Simulation summary

formula; space group; case; functional; remark; result; observed
PtS; P42/mmc; +1.5% biaxial strain in the (001) plane, other dimensions held; PET-MAD-S 1.6 (machine-learned potential); without LO-TO splitting; highest zone-center phonon 461 cm-1; -
NbScCl₈; P2, no. 3; -; DFT (PBE); doubtful: it includes the strain energy of another functional's geometry; formation energy -1.6 eV/atom; -
AuGaTe2; R-3m; -; PW91; -; computed band gap 0.0 eV; -
Zn₂Ti; I4/mmm, no. 139; -; PET-OMat-S (machine-learned potential); -; volume 15 Å³/atom; Zn2Ti (P63/mmc): volume 15.19 Å³/atom (diffraction)
δ-WN; P6̄m2, no. 187; -; DFT (PBE); -; "density of states within about 0.2 eV of the Fermi level 0.529 states/eV per atom; mean Fermi velocity 6.924 10⁵ m/s"; -
kesterite-type SnHgCu₂Se₄; -; +2% biaxial strain in the (001) plane; DFT (PBE); -; "lattice constant a 5.998 Å; lattice constant c 11.55 Å; density 6.093 g/cm³; mean distance to the nearest neighbour 2.504 Å; shortest distance from Cu to its first shell of neighbours 2.437 Å; longest distance from Cu to its first shell of neighbours 2.471 Å"; unstrained SnHgCu2Se4 (tetragonal, I-42m): density 6.514 g/cm³ (calculated from X-ray lattice parameters)
La₂Be₃P₄; P6̄m2, no. 187; -; DFT (PBE); doubtful; "elastic constant C44 23.36 GPa; Poisson's ratio (Hill average) 0.303; longitudinal speed of sound in a polycrystal 5.497 km/s; transverse speed of sound in a polycrystal 2.922 km/s; elastic Debye temperature 344.9 K"; -
ordered Cd₀.₅Hg₀.₅Br₂; -; nanosheet, +3.2% uniaxial strain in its plane, at right angles to a shortest lattice vector; DFT (PBE); -; electron affinity 4.9 eV; -
beta-Si3N4; P63/m; started as P63; non-SCC DFTB (tight binding); -; "shear modulus (Hill average) 106.3 GPa; Young's modulus (Hill average) 286.6 GPa; elastic constant C11 457.5 GPa; elastic constant C12 275.1 GPa; elastic constant C13 188.5 GPa; elastic constant C33 622.8 GPa"; shear modulus 123 GPa (β), Young's modulus 300 GPa (ceramic, hot-pressed, fully dense), C11 438 GPa (β, gas-pressure sintered polycrystal, single-crystal constants derived from X-ray elastic constants via Kröner model, X-ray diffraction), C12 195 GPa (single crystal, Brillouin scattering), C13 120 GPa (β, single crystal, single-crystal grains in sintered ceramic), C33 600 GPa (β, single crystal, single-crystal grains in sintered ceramic)
fcc Co; -; -; r²SCAN+rVV10; -; "elastic constant C12 186.4 GPa; elastic constant C44 178.5 GPa; largest spin moment on one atom 1.851 μB"; "C12 160 GPa (298 K), C44 92 GPa (298 K); Co (cubic close-packed (fcc), nanocrystalline, Fm-3m): ordered moment 1.8 μB (film, 21.6 nm, for Co, 300 K, SQUID magnetometry)"
Lu2AgTl; Fm-3m; at 6 GPa; DFT (PBEsol); -; volume 22 Å³/atom; -
cristobalite-type BAsO₄; -; -; DFT (PBEsol); -; "shear modulus (Hill average) 40.67 GPa; Young's modulus (Hill average) 96.75 GPa; elastic constant C11 113.3 GPa; elastic constant C12 -11.97 GPa; elastic constant C13 44.15 GPa"; -
21R-SiC; -; +1% biaxial strain in the (0001) plane; EDIP (force field); -; "energy relative to the unstrained cell 3.231 meV/atom; mean in-plane stress, positive in tension 4.942 GPa"; -
AlNi₂W; Fm3̄m, no. 225; at 8 GPa; DFT (PBEsol); without LO-TO splitting; highest zone-center phonon 330 cm-1; -
NbHf₂TiO₈; P2, no. 3; -; DFT (PBEsol); -; "lattice constant a 5.555 Å; lattice constant b 5.558 Å; lattice constant c 5.756 Å; density 6.657 g/cm³; mean distance to the nearest neighbour 1.993 Å; β of the conventional cell 118.6 °"; -
Ni₉Fe₂Mn; P4/mmm, no. 123; -; AM05; -; "density of states within about 0.4 eV of the Fermi level 0.886 states/eV per atom; spin polarisation near the Fermi level -38.71 %; largest spin moment on one atom 3.273 μB"; -
Al₄GaYN₆; Cm, no. 8; +1.5% biaxial strain in the (100) plane; DFT (PBE); -; electron effective mass 0.26 m_e; -
GeS₂; P3₂21, no. 154; -; hybrid DFT (HSE06); -; computed smallest direct gap 2.845 eV; -
Ba2Ti2Fe2As4O; I4/mmm; -; DFT (PBEsol); -; volume 19 Å³/atom; volume 20.16 Å³/atom (298 K, diffraction)
GeSb₂Se₂Te₂; R3m, no. 160; +2% uniaxial strain along [11-20]; rev-vdW-DF2; -; "lattice constant a 4.163 Å; lattice constant c 39.63 Å; density 6.032 g/cm³; mean distance to the nearest neighbour 2.872 Å; shortest distance from Te to its first shell of neighbours 2.811 Å; longest distance from Te to its first shell of neighbours 3.192 Å"; -
Zr₄GeSb₇; Pm, no. 6; -; DFT (r2SCAN); -; volume 24 Å³/atom; -
Pt₂Mn₃Mo₃; P6̄m2, no. 187; +2.4% uniaxial strain along [1-100], other dimensions held; DFT (PBEsol); -; computed band gap 0.0 eV; -
Sb₂Te₃; R3̄m, no. 166; at 6 GPa; PBE+D3(BJ); -; lowest optical phonon at the zone centre (negative if imaginary) 64.64 cm⁻¹; -
HfSnS4; P-3m1; -; PBE+D3(BJ); -; "elastic constant C33 36.20 GPa; elastic constant C44 10.59 GPa"; -